Computed values

| crystal | symmetry | system | measured | functional | result |
|---|---|---|---|---|---|
| PdRh2Si2 | P4/mbm, no. 127 | - | - | r2SCAN | resistivity ρ at 300 K 18 μΩ·cm |
| Sn5Se4Te | I4/mmm | - | - | r2SCAN | mass density 6.081 g/cc; average nearest-neighbor distance ⟨dNN⟩ 3.002 Å; length of lattice vector a 4.315 Å; c 30.42 Å; mean distance d_avg of the 6 nearest atoms from the Sn site 3.049 Å |
| SnVS3Se | P3m1 | - | - | rVV10 | total magnetic moment per atom 0.1 Bohr magnetons per atom |
| BiSrNa | F-43m, no. 216 | - | - | PBEsol | G_VRH 12.44 GPa; E_Hill 31.73 GPa; single-crystal elastic constant C11 42.10 GPa; single-crystal elastic constant C12 14.26 GPa; single-crystal elastic constant C44 11.54 GPa |
| Na3TeF | Pm-3m, no. 221 | under uniaxial strain of +1.2% in the [111] direction | - | HSE06 | theoretical E_gap 3.2 eV |
| CuY2La | P4mm, no. 99 | - | - | r2SCAN | length of lattice vector a 3.576 Å; c 8.985 Å; mass density 5.495 g/cc; average nearest-neighbor distance ⟨dNN⟩ 3.166 Å |
| Pb2Ca6NF | Fm-3m, no. 225 | - | - | SevenNet-0 (machine-learned potential) | volume 25 Å^3/atom |
| AuCaP | P63/mmc, no. 194 | - | - | PBEsol | heat of formation -0.9 eV atom⁻¹ |
| NiMoTi2 | P4/mmm, no. 123 | - | - | EAM (force field) | volume 16 Å^3/atom |
| beta-Y2NCl3 | C2/m, no. 12 | - | volume = 21.86 Å³/atom (diffraction) | PBEsol | volume 22 Å^3/atom |
| Ta2O5 | Pmmn | at 10 GPa | Ta2O5 (phase not stated) at ambient pressure: density = 8.2 g/cm³ (given as specific gravity) | HSE06 | length of lattice vector a 3.783 Å; unit-cell parameter b 12.85 Å; c 3.812 Å; mass density 7.923 g/cc; average nearest-neighbor distance ⟨dNN⟩ 1.906 Å; minimum first-shell coordination distance d_min of Ta 1.875 Å |
| Li4Cs2Br5Cl | I-42m, no. 121 | - | - | PET-OMAD-S (machine-learned potential) | heat of formation -1.8 eV atom⁻¹ |